hexagonal Cd2 In2 O5 (P63/mmc)
functional: MACE-MPA-0 (machine-learned potential)
compression modulus: 117 GPa

orthorhombic ordered Hf0.75Zr0.25O2 (Pmm2), using the Hf3TiO8 cell parameters
functional: SCAN
electron effective mass: 1.16 m_0

rhombohedral Ga3 In4 P7 (R3m)
functional: PET-MAD-S 1.6 (machine-learned potential)
V/N: 23.3 Å³ per atom

monoclinic Li1 S4 Zr2 (C2/m)
functional: r²SCAN
DOS within ~0.2 eV of EF: 0.341 states/eV per atom

monoclinic Ge1 N8 Si2 Sn3 (Pm), (001) in-plane biaxial strain of -2%
functional: GGA-PBE
cell parameter a: 8.167 Å
cell parameter along the b axis: 3.143 Å
lattice parameter c: 8.419 Å
density ρ: 5.184 g/cm^3
⟨dNN⟩: 1.846 Å
shortest Si–neighbor distance in the first coordination shell: 1.736 Å

Mg2ZnO3 (P-3m1), +2% biaxial strain in the (0001) plane
functional: revPBE+U+D4
V/N: 11.6 Å³ per atom

monoclinic Mo3 S6 Se2 V1 (Pm)
functional: GFN1-xTB (tight binding)
remark: doubtful: it relaxed to a cell whose proportions differ from the given one's by over 8%; without LO-TO splitting
top zone-centre optical mode: 390 cm-1

NaLaTi2O6 (P4/mmm), -1% biaxial strain in the (110) plane
functional: r²SCAN
theoretical bandgap energy: 2.40 eV

orthorhombic Mo1 Si6 W2 (C222), +4.5% [100] uniaxial strain
functional: GGA-PBEsol
first-shell Mo bond distance (max.): 2.721 Å
mean transverse strain ε_trans: -0.777 %

orthorhombic N4 Nb1 Ta2 Zr1 (Cmmm)
functional: GGA-PBE
DOS within ~0.2 eV of EF: 0.390 states/eV per atom

monoclinic Ge1 O8 Ti2 Zr1 (P2), +3% [010] uniaxial strain
functional: rigid-ion Morse (force field)
ΔE vs. the undeformed cell: 7.374 meV atom⁻¹
uniaxial normal stress (compression negative): 6.668 GPa

tetragonal Se4 Ti5 (I4/m), +1.5% biaxial (001) strain at constant perpendicular cell length
functional: GGA-PBE
DOS within ~0.2 eV of EF: 0.801 states/eV per atom
ΔE vs. the undeformed cell: 5.114 meV atom⁻¹
direction-averaged in-plane stress σip (positive for tension): 2.772 GPa

monoclinic Hf1 Ir2 Ni1 Si4 (Pm)
functional: PET-OMat-S (machine-learned potential)
formation enthalpy: -0.51 eV/atom

rock-salt NiH
functional: WC
remark: doubtful
DOS within ~0.2 eV of EF: 0.419 states/eV per atom

PdTe2 (P-3m1), at 6 GPa
functional: revTPSS
V/N: 22.5 Å³ per atom
measured: PdTe2 (P-3m1) at ambient pressure: volume = 23.90 Å³/atom (113 K, diffraction)

zinc-blende CdS
functional: r²SCAN
hole effective mass mh* harmonically averaged over directions: 0.346 m_0
measured: CdS (P63mc): hole mass = 0.8 m_e (density-of-states)

monoclinic ordered Ga0.25Al0.75N (Pm), +2% biaxial (010) strain at constant perpendicular cell length
functional: DFT-LDA
hole effective mass mh* harmonically averaged over directions: 0.660 m_0

monoclinic Nb2 O10 Ta1 V1 (Pm)
functional: MS2
electron effective mass: 1.97 m_0

triclinic Ag1 Lu1 O12 Ta4 (P-1)
functional: vdW-DF-C09
remark: doubtful
hole effective mass mh* harmonically averaged over directions: 1.748 m_0

monoclinic Al6 As1 P2 Sb3 (Cm), -1.6% [001] uniaxial strain
functional: PET-OMAD-S (machine-learned potential)
ΔE vs. the undeformed cell: 1.646 meV atom⁻¹
uniaxial normal stress (compression negative): -1.329 GPa

MgCoO2 (Pmn21)
functional: HSE03
net magnetic moment μ: 0.75 μB/atom

hexagonal Gd1 Tl1 Zn1 (P63/mmc)
functional: r2SCAN+D3(BJ)-ATM
V/N: 22.9 Å³ per atom

tetragonal Ni1 Pt1 Ru1 Ti1 (P4mm)
functional: PET-OMat-S (machine-learned potential)
softest optical mode frequency at q = 0 (negative if unstable): 103.3 cm-1

cubic Au1 Nb3 (Pm-3n), +1.5% [110] uniaxial strain
functional: GGA-PBEsol
density ρ: 11.39 g/cm^3
⟨dNN⟩: 2.662 Å
shortest Nb–neighbor distance in the first coordination shell: 2.581 Å
first-shell Nb bond distance (max.): 3.213 Å
mean transverse strain ε_trans: -0.551 %